Within hybrid DFT (HSE06), Ba3CaH8 in Pm-3m is found to have a theoretical largest spacing between adjacent energy levels near the Fermi level of 1.519 eV and a theoretical energy gap between occupied and unoccupied states of 1.519 eV.
The I_Cl defect (site 2 of 3) in ordered K0.8Na0.2Cl in #166 (1 of 15 replaced) was studied in PBE0@PBE, where its theoretical largest spacing between adjacent energy levels near the Fermi level equals 6.215 eV and its theoretical energy gap between occupied and unoccupied states equals 6.215 eV.
Within SCAN, the Bi_Sn defect (site 2 of 3) in ordered Sn0.75Ge0.25O2 in #47 (1 of 6 replaced) is found to have a theoretical largest spacing between adjacent energy levels near the Fermi level of 0.907 eV and a theoretical energy gap between occupied and unoccupied states of 0.000 eV.
The neutral I_Br defect in ordered SnBr0.5I1.5 in #156 (24-atom simulation cell) was studied in HSE06@PBE, where its theoretical largest spacing between adjacent energy levels near the Fermi level equals 2.232 eV and its theoretical energy gap between occupied and unoccupied states equals 2.232 eV.
sodium tetrafluoroaurate (NaAuF4) in #140 was studied in PBE0 (remark: doubtful), where its theoretical largest spacing between adjacent energy levels near the Fermi level equals 4.699 eV.
CaCl2-type GeO2 in Pnnm (under -1% of biaxial strain in the (100) plane) was studied in HSEsol, where its theoretical largest spacing between adjacent energy levels near the Fermi level equals 3.599 eV and its theoretical energy gap between occupied and unoccupied states equals 3.599 eV. In the lab, unstrained GeO2 (rutile, P42/mnm) shows a band gap of 4.68 eV.
Within HSE06@PBE, ordered Cd0.2Zn0.8O in #8 is found to have a theoretical largest spacing between adjacent energy levels near the Fermi level of 1.679 eV and a theoretical energy gap between occupied and unoccupied states of 1.679 eV.
Within HSE06@PBE, KRbSn2O3 in R-3m is found to have a theoretical largest spacing between adjacent energy levels near the Fermi level of 1.746 eV and a theoretical energy gap between occupied and unoccupied states of 1.746 eV.
Within B3LYP, YTiAl2O6 (yttrium titanium aluminum oxide) in #146 (remark: doubtful) is found to have a theoretical largest spacing between adjacent energy levels near the Fermi level of 2.854 eV.
Within PBE0, cadmium telluride (CdTe) is found to have a theoretical largest spacing between adjacent energy levels near the Fermi level of 2.353 eV and a theoretical energy gap between occupied and unoccupied states of 2.353 eV. Experiment gives it a band gap of 1.45 eV (298 K).
The F_O defect (4-fold site) in A-type scandium oxide (1 of 18 replaced) was studied in DFT (r2SCAN), where its theoretical largest spacing between adjacent energy levels near the Fermi level equals 4.162 eV and its theoretical energy gap between occupied and unoccupied states equals 0.000 eV. Measurements on undoped Sc2O3 (Ia-3) find a band gap of 6.0 eV (approximate).
Within LAK, a neutral Si vacancy (site 3 of 8) in GeSi2 in P3m1 (48-atom cell) is found to have a theoretical largest spacing between adjacent energy levels near the Fermi level of 0.388 eV and a theoretical energy gap between occupied and unoccupied states of 0.000 eV.
In2AlGaS6 (indium aluminum gallium sulfide) in #146 was studied in PBEsol+D3(BJ), where its theoretical largest spacing between adjacent energy levels near the Fermi level equals 0.637 eV and its theoretical energy gap between occupied and unoccupied states equals 0.637 eV.
ZnN2H4Se in P21 was studied in hybrid DFT (HSE06), where its theoretical largest spacing between adjacent energy levels near the Fermi level equals 3.670 eV and its theoretical energy gap between occupied and unoccupied states equals 3.670 eV.
Within HSE06@PBE, KLaSiS4 in P21/m is found to have a theoretical largest spacing between adjacent energy levels near the Fermi level of 3.786 eV and a theoretical energy gap between occupied and unoccupied states of 3.786 eV.
Within HSE06@PBE, silicon diselenide (SiSe2) in #72 is found to have a theoretical largest spacing between adjacent energy levels near the Fermi level of 2.384 eV and a theoretical energy gap between occupied and unoccupied states of 2.384 eV. Experimentally, SiSe2 (phase not stated) has a band gap of 2.4 eV.
Within hybrid DFT (HSE06), the neutral Pt_Se defect (site 3 of 5) in a sheet of Pt3SSe5 (27-atom simulation cell) is found to have a theoretical largest spacing between adjacent energy levels near the Fermi level of 1.955 eV and a theoretical energy gap between occupied and unoccupied states of 1.955 eV.
Sc2InN3 (scandium indium nitride) in #71 was studied in DFT-PBE, where its theoretical largest spacing between adjacent energy levels near the Fermi level equals 1.136 eV and its theoretical energy gap between occupied and unoccupied states equals 1.136 eV.
In substituting for Sc (site 1 of 3) in Sc5AlN6 in C2/m (1 in 10) was studied in PBE0, where its theoretical largest spacing between adjacent energy levels near the Fermi level equals 2.356 eV and its theoretical energy gap between occupied and unoccupied states equals 2.356 eV.
Sb4SSe3Te2 in P1 was studied in DFT (LDA), where its theoretical largest spacing between adjacent energy levels near the Fermi level equals 0.409 eV and its theoretical energy gap between occupied and unoccupied states equals 0.409 eV.
The Cd_Al defect (site 5 of 6) in ordered AlP0.5As0.5 in #8 (16.7% Cd substitution) was studied in rev-vdW-DF2, where its theoretical largest spacing between adjacent energy levels near the Fermi level equals 0.900 eV and its theoretical energy gap between occupied and unoccupied states equals 0.000 eV.
B substituting for Si (site 1 of 5) in GeSi5N8 in Pm (1 in 10) was studied in DFT-PBE, where its theoretical largest spacing between adjacent energy levels near the Fermi level equals 3.903 eV and its theoretical energy gap between occupied and unoccupied states equals 0.000 eV.
The neutral Vac_S defect (site 3 of 3) in titanium trisulfide (TiS3) in #11 ((001)-oriented, in-plane biaxial strain of -1%, supercell size 32 atoms) was studied in hybrid DFT (HSE06), where its theoretical largest spacing between adjacent energy levels near the Fermi level equals 0.892 eV and its theoretical energy gap between occupied and unoccupied states equals 0.892 eV. Measurements on TiS3 (P21/m) find an optical gap of 1.07 eV (at an unstated temperature, from the photocurrent's spectrum, on interconnected ribbons).
ilmenite-type MnGeO3 in R-3 was studied in DFT (r2SCAN), where its theoretical largest spacing between adjacent energy levels near the Fermi level equals 2.007 eV and its theoretical energy gap between occupied and unoccupied states equals 2.007 eV.